HSE12 gives YGaCO (R3̄m) a computed band gap of 1.8 eV.
HSE06 hybrid DFT gives TaMoW2 (P2/m) a computed band gap of 0.0 eV.
DFT (PBEsol) predicts that PtIr₂Cu₃ (P6̄m2) (at the lattice parameters of PtNi₂Cu₃) has a computed band gap of 0.0 eV.
GW (G0W0@r²SCAN) predicts that LiVPtZn (F4̄3m) has a computed band gap of 0.6 eV.
DFT (PBEsol) predicts that InAlAsSb (Pmm2) (external pressure of 0.5 GPa) has a computed band gap of 0.2 eV.
DSH predicts that cubic calcium metasilicate perovskite has a computed band gap of 7.3 eV.
HSE06 hybrid DFT gives AcHgO6I (P312) a computed band gap of 3.1 eV.
HSE06@PBE gives wurtzite cadmium selenide (external pressure of 8 GPa) a computed band gap of 1.7 eV. Experimentally, CdSe (hexagonal, P63mc) at ambient pressure has a band gap of 1.7 eV.
r2SCAN meta-GGA predicts that scandium antimonide (ScSb) (P6₃/mmc) (external pressure of 1 GPa) has a computed band gap of 0.0 eV.
optB88-vdW predicts that Pb₂SSe (I4̄2d) has a computed band gap of 0.6 eV. Measurements on PbS0.5Se0.5 (alloy, Fm-3m) find a band gap of 0.33 eV (300 K).
rVV10 gives TaWRu₄Pt₂ (C2/m) a computed band gap of 0.0 eV.
TASK gives bismuth tungstate (Bi₂WO₆) (Aea2) (external pressure of 4 GPa) a computed band gap of 2.6 eV.